{"compound": "pyrite-type PtBi2", "space_group": "Pa-3", "measured": "volume 25.08 Å³/atom (diffraction)", "method": "DFT (r2SCAN)", "V/N [Å³ per atom]": 25.9}
{"compound": "Al3In4MgN12SbSnZn2", "space_group": "#1", "method": "r2SCAN+rVV10", "V/N [Å³ per atom]": 13.1}